When IrAgCu6 (P4/mmm, tetragonal) is calculated with PET-MAD-S 1.6 (machine-learned potential), the average volume per atom is 12.6 Å^3/atom.
When InAl2N3 (I-4m2) (+1% biaxial strain in the (001) plane, other dimensions held) is calculated with r2SCAN meta-GGA, the calculated VBM–CBM gap is 2.13 eV.
When Ca2SnGeSe4 (P2/m) is calculated with TPSS, the directional harmonic mean hole mass ⟨1/mh*⟩⁻¹ is 0.355 m_0.
When PtGaGe (F-43m, cubic) is calculated with MS-B86bl, the calculated VBM–CBM gap is 0.00 eV.
When BaIn2O4 (I41/amd, tetragonal) is calculated with HISS+SOC, the frequency of the lowest Γ-point optical mode (negative values denote imaginary frequencies) is 106.9 cm-1.
When Cs2AuAs (Cmcm, orthorhombic) (P = 6 GPa) is calculated with HSE06 hybrid DFT, the calculated VBM–CBM gap is 1.13 eV.
When VMg3Se4 (P-43m) is calculated with PET-OMat-S (machine-learned potential), the bulk elastic modulus is 19 GPa.
We ran GGA-PBEsol on SrAl2Zn2Ga2 (R-3m) (remark: without LO-TO splitting) and found that its highest Γ-point phonon frequency is 258 cm-1.
We ran r2SCAN meta-GGA on Gd3GaO (Pm-3m) (-3.6% uniaxial strain along [001], other dimensions held) (remark: not the ground state) and found that its magnetization M is 4.42 Bohr magnetons per atom.
When Ta2W2Ti (P-1, triclinic) is calculated with GGA-PBEsol, the near-Fermi-level density of states (DOS, window half-width ≈ 0.4 eV) is 1.054 states/eV per atom and the maximum zone-centre vibrational frequency of the computational cell is 262.4 cm-1.
When LaCuGe (P-6m2, hexagonal) is calculated with GGA-PBEsol, the near-Fermi-level density of states (DOS, window half-width ≈ 0.2 eV) is 0.649 states/eV per atom, the average electron speed at the Fermi level is 2.701 10⁵ m/s, the direction-averaged Drude plasma frequency is 2.786 eV, the Drude plasma frequency for light polarized in the basal plane is 3.030 eV, the c-axis unscreened plasma energy is 2.220 eV and the ρ × λ (directional average) is 25.76 10⁻¹⁶ Ω m².
When PtAg2In (I-4m2) is calculated with SevenNet-0 (machine-learned potential) (remark: doubtful: it relaxed to a cell whose proportions differ from the given one's by over 8%), the bulk elastic modulus is 117 GPa.
We ran HSE06 hybrid DFT on orthorhombic lanthanum scandate (Pnma, orthorhombic) (uniaxial ε_[010] = +2.4%, ε⊥ = 0) and found that its calculated VBM–CBM gap is 5.82 eV. Measurements on unstrained LaScO3 (Pnma) find a band gap of 6.0 eV (onset of optical conductivity).
We ran HSE06 hybrid DFT on CaNi3Zn2 (P6/mmm, hexagonal) (remark: doubtful: it includes the strain energy of another functional's geometry) and found that its E_form is -0.21 eV atom⁻¹.
We ran ωB97X on MgHg2Se3 (P63mc) (on the lattice of MgCd2Se3) and found that its calculated minimum vertical band gap is 4.794 eV.
We ran BEEF-vdW on Ti4MoIr3 (P4/mmm, tetragonal) and found that its near-Fermi-level density of states (DOS, window half-width ≈ 0.2 eV) is 0.911 states/eV per atom.
We ran HSE06 hybrid DFT on Sn2GeSi (P3m1, trigonal) and found that its average volume per atom is 27.9 Å^3/atom.
We ran PET-MAD-S 1.6 (machine-learned potential) on BaSnSSe (Pmm2, orthorhombic) and found that its frequency of the lowest Γ-point optical mode (negative values denote imaginary frequencies) is -99.81 cm-1.
When ZnVO3 (Cmcm, orthorhombic) is calculated with HSE06 hybrid DFT, the magnetization M is 0.20 Bohr magnetons per atom.
We ran DFT-LDA on YRuSi (P4/nmm, tetragonal) and found that its near-Fermi-level density of states (DOS, window half-width ≈ 0.2 eV) is 0.681 states/eV per atom.
When NbPt (P4/mmm, tetragonal) is calculated with PET-OMAD-S (machine-learned potential), the bulk elastic modulus is 219 GPa.
We ran HSE12 on cubic Mn2FeGa (biaxially strained by -1% in the (001) plane) and found that its near-Fermi-level density of states (DOS, window half-width ≈ 0.2 eV) is 0.287 states/eV per atom, its spin polarization near the Fermi level is -34.11 % and its maximum local spin moment is 4.427 Bohr magnetons.
We ran MACE-MPA-0 (machine-learned potential) on dihafnium sulfide (Hf2S) (P63/mmc, hexagonal) (biaxially strained by +1.2% in the (10-10) plane) and found that its average volume per atom is 19.9 Å^3/atom.
When KCsMg2As2 (P4mm, tetragonal) is calculated with M06-HF, the calculated VBM–CBM gap is 5.46 eV.
We ran LAK on LaNi4Ge (Cmmm) and found that its near-Fermi-level density of states (DOS, window half-width ≈ 0.2 eV) is 0.632 states/eV per atom.
When Sr2RuGaN (P4/mmm) is calculated with GGA-PBEsol, the frequency of the lowest Γ-point optical mode (negative values denote imaginary frequencies) is -26.87 cm-1.
When Ga7AlS8 (P3m1, trigonal) is calculated with DD-RSH-CAM, the calculated minimum vertical band gap is 3.270 eV.
When TiZnGa (P-6m2, hexagonal) is calculated with HSE06 hybrid DFT, the average volume per atom is 15.2 Å^3/atom.
We ran DFT-LDA on rock-salt cesium fluoride (Fm-3m, cubic) and found that its calculated VBM–CBM gap is 5.39 eV. Experimentally, it has a band gap of 9.8 eV (NaCl structure).
When Ba2Al3InO8 (P3, trigonal) is calculated with HISS+SOC, the calculated VBM–CBM gap is 5.35 eV.
When NiAs-type aluminum arsenide (P63/mmc, hexagonal) (biaxially strained by -2.4% in the (0001) plane) is calculated with r²SCAN-L, the near-Fermi-level density of states (DOS, window half-width ≈ 0.2 eV) is 0.223 states/eV per atom, the average electron speed at the Fermi level is 5.749 10⁵ m/s and the direction-averaged in-plane stress σip (positive for tension) is -3.749 GPa.
We ran r2SCAN meta-GGA on orthorhombic magnesium silicon nitride (biaxially strained by +2.25% in the (100) plane) and found that its frequency of the lowest Γ-point optical mode (negative values denote imaginary frequencies) is 217.9 cm-1, its ε∞ (isotropic average) is 4.131 and its long-wavelength refractive index n∞ averaged over polarisation directions is 2.033.